Simulation summary

## Ni3Fe (Fm-3m)
r2SCAN meta-GGA results
remark: doubtful: it includes the strain energy of another functional's geometry
formation energy from the elements: 0.01 eV/atom

## AlBN2 (P3m1), ε_biax = +2% in the (0001) plane
DFT-LDA results
electron effective mass m*: 0.50 m_e

## Sn2ScKO6 (Amm2)
SevenNet-0+D3(BJ) (machine-learned potential) results
remark: without LO-TO splitting
maximum zone-center phonon frequency (no LO-TO splitting): 753 cm⁻¹

## FeAlBi2O6 (Cm), with the lattice vectors of Bi2RuFeO6
revTPSS results
largest on-site spin moment: 4.008 Bohr magnetons

## SnPtSe4, sheet, +2.25% biaxial strain in its plane
PET-MAD-S 1.6 (machine-learned potential) results
E_strain: 11.11 meV atom⁻¹
average in-plane stress σ2D (+ tensile, − compressive): 1.827 N/m

## ZrHf2S6 (C2/m), ε_biax = +3% in the (001) plane
PBE+D3(BJ) results
remark: doubtful
electron effective mass m*: 0.78 m_e

## Zr3HfSe8 (C2/m), uniaxial [100] strain of -1.2%
r2SCAN meta-GGA results
lattice constant a: 16.07 angstrom
cell parameter along the b axis: 3.868 angstrom
cell length c: 12.11 angstrom
mass density: 5.800 g/cm^3
nearest-neighbor distance averaged over all atoms: 2.674 angstrom
minimum first-shell coordination distance d_min of Zr: 2.676 angstrom

## ZnHgSTe (R3m)
MACE-MPA-0 (machine-learned potential) results
remark: without LO-TO splitting
maximum zone-center phonon frequency (no LO-TO splitting): 222 cm⁻¹

## K2AuF5 (Cmcm)
PBE+D3(BJ) results
mean atomic volume: 22.8 Å3/atom

## FeTe (P6_3/mmc)
LAK results
mean atomic volume: 21.7 Å3/atom
measured: volume = 17.67 Å³/atom (diffraction)

## AlGa3In2Sb6 (P3m1), applied [1-100]–[11-20] shear of +4.5%
DFT (PBE) results
nearest-neighbor distance averaged over all atoms: 2.714 angstrom
minimum first-shell coordination distance d_min of Ga: 2.685 angstrom
distance from gallium to the furthest atom in its first coordination sphere: 2.761 angstrom

## NbTaP2 (Imm2)
rev-vdW-DF2 results
lowest optical phonon frequency at Γ (imaginary shown as negative): 156.9 cm⁻¹

## Pb3C2Ge (C2221)
MACE-MPA-0 (machine-learned potential) results
lowest optical phonon frequency at Γ (imaginary shown as negative): 49.94 cm⁻¹

## GeSiO4 (P63), at 12 GPa
PET-OMAD-S+D3(BJ) (machine-learned potential) results
mean atomic volume: 13.6 Å3/atom

## hexagonal LiIO3, ε_biax = -1% in the (0001) plane
HSE06@PBE results
calculated energy band gap: 4.83 eV
measured: unstrained LiIO3 (P63): band gap = 4.37 eV (298 K)

## PdS2 (P63/mmc)
PBE+D3(BJ) results
formation energy from the elements: 0.01 eV/atom
measured: PdS2 (Pbca): formation enthalpy = -19.4 kcal/mol (298 K)

## Ga4TeSe2S (P3m1), ε_biax = -2.4% in the (0001) plane
PBE+D3(BJ) results
E_strain: 10.06 meV atom⁻¹
⟨σ∥⟩ (tension positive): -2.804 GPa

## LiAgSO4 (P6_3)
PBEsol+D3 results
electron effective mass m*: 0.56 m_e

## TaZrNbO6 (P3m1)
DFT-LDA results
remark: doubtful: it includes the strain energy of another functional's geometry
formation energy from the elements: -3.09 eV/atom

## Hg2GeSe4 (Ama2)
r2SCAN meta-GGA results
remark: doubtful: it includes the strain energy of another functional's geometry
formation energy from the elements: -0.17 eV/atom

## NbLiO2 (P6_3/mmc), (0001) biaxial strain, ε∥ = +1%, ε⊥ = 0
DFT (PBE) results
nearest-neighbor distance averaged over all atoms: 2.149 angstrom
minimum first-shell coordination distance d_min of O: 2.147 angstrom
distance from oxygen to the furthest atom in its first coordination sphere: 2.155 angstrom

## 8H-ZnS (P63mc), at 8 GPa
DFT (PBEsol) results
lattice constant a: 3.682 angstrom
cell length c: 24.10 angstrom
mass density: 4.574 g/cm^3
nearest-neighbor distance averaged over all atoms: 2.256 angstrom
minimum first-shell coordination distance d_min of S: 2.254 angstrom
distance from sulfur to the furthest atom in its first coordination sphere: 2.260 angstrom
measured: ZnS (8H, P63mc) at ambient pressure: a = 3.82, c = 24.96 Å; ZnS (wurtzite, P63mc) at ambient pressure: density = 4.09 g/cm³ (natural mineral)

## Ti2ZrPb3O9 (Pmm2)
DFT-LDA results
calculated energy band gap: 1.95 eV

## Pb3CaSr2O9 (Cmmm)
DFT-LDA results
mean atomic volume: 14.7 Å3/atom

## RuAl2 (P-3m1)
PET-OMAD-S (machine-learned potential) results
mean atomic volume: 14.6 Å3/atom

## InPS4 (I-4), (001) biaxial strain, ε∥ = +2%, ε⊥ = 0
DFT (PBE) results
nearest-neighbor distance averaged over all atoms: 2.141 angstrom
minimum first-shell coordination distance d_min of S: 2.063 angstrom
distance from sulfur to the furthest atom in its first coordination sphere: 2.063 angstrom

## W2MoSi6 (Fmmm)
DFT (PBEsol) results
calculated energy band gap: 0.00 eV

## Zn2CdMg3O6 (Cm)
SevenNet-0 (machine-learned potential) results
formation energy from the elements: -1.98 eV/atom

## Zn2NF (P-4m2), at 5 GPa
DFT-LDA results
calculated energy band gap: 0.00 eV
measured: Zn2NF (phase not stated) at ambient pressure: band gap = 2.8 eV

## NiCoFe (P3m1), uniaxial [0001] strain of -2%
MEAM (force field) results
mean atomic volume: 11.2 Å3/atom

## monoclinic TaBiBa2O6, (001) biaxial strain, ε∥ = +1%, ε⊥ = 0
DFT (PBEsol) results
nearest-neighbor distance averaged over all atoms: 2.170 angstrom
minimum first-shell coordination distance d_min of Bi: 2.355 angstrom
distance from bismuth to the furthest atom in its first coordination sphere: 2.361 angstrom

## SnZrPb2O6 (P4/mmm), at a pressure of 4 GPa
DFT (PBEsol) results
calculated direct band gap: 2.365 eV